1. hexagonal GdCo3B2 (P6/mmm): BEEF-vdW average volume per atom 11.1 A^3/atom [observed: volume 11.29 Å³/atom (diffraction)]